Simulation summary

With SevenNet-l3i5 (machine-learned potential), we obtain for the lead lanthanum tin oxide PbLa<sub>2</sub>SnO<sub>6</sub> in R3 a volume per atom of 16.9 Å3/atom. Calculations on In<sub>3</sub>AlN<sub>3</sub>As in P3m1 with SevenNet-l3i5 (machine-learned potential) (remark: doubtful: it relaxed to a cell whose proportions differ from the given one's by over 8%) yield a volume per atom of 16.7 Å3/atom. Calculations on the hafnium zirconium niobium oxide HfZrNb<sub>2</sub>O<sub>8</sub> in Amm2 ((001) plane strained biaxially by +2%) with DFT-r2SCAN yield a volume per atom of 11.2 Å3/atom. With PET-OMat-S (machine-learned potential), we obtain for cubic SrTiO<sub>3</sub> a volume per atom of 12.3 Å3/atom. Measurements on SrTiO3 (Pm-3m) find a volume of 11.91 Å³/atom (diffraction). Calculations on the hafnium zirconium titanium telluride HfZrTiTe<sub>6</sub> in P3m1 ((0001) plane strained biaxially by +1.5%) with PBE+D3(BJ) yield a volume per atom of 27.9 Å3/atom. With DFT-r2SCAN, we obtain for Mg3ZnCd2S3Se3 in Cm (+1.5% uniaxial strain along [010]) a volume per atom of 24.7 Å3/atom. Calculations on Hf<sub>3</sub>ZrC<sub>3</sub>N in Pmmm with DFT-r2SCAN yield a volume per atom of 12.4 Å3/atom. Calculations on Na6AsPSe8 in P-4 (+1.5% biaxial strain in the (001) plane) with DFT-PBE yield a volume per atom of 25.9 Å3/atom. Calculations on the cesium rubidium fluoride Cs<sub>3</sub>RbF<sub>4</sub> in Cmmm with DFT-PBE yield a volume per atom of 27.4 Å3/atom. Calculations on 4H-SiC in P63mc (at 9 GPa) with Tersoff (force field) yield a volume per atom of 10.0 Å3/atom. Experiment gives SiC (24-layer polytype, R3m) at ambient pressure a volume of 10.37 Å³/atom (diffraction). With rev-vdW-DF2, we obtain for Ge<sub>2</sub>Al<sub>2</sub>Te<sub>5</sub> in P-3m1 (under 4 GPa pressure) a volume per atom of 25.1 Å3/atom. With PET-OMAD-S+D3(BJ) (machine-learned potential), we obtain for the calcium gallium oxide CaGa<sub>4</sub>O<sub>7</sub> in C2/c a volume per atom of 13.3 Å3/atom. As measured, it has a volume of 13.36 Å³/atom (diffraction).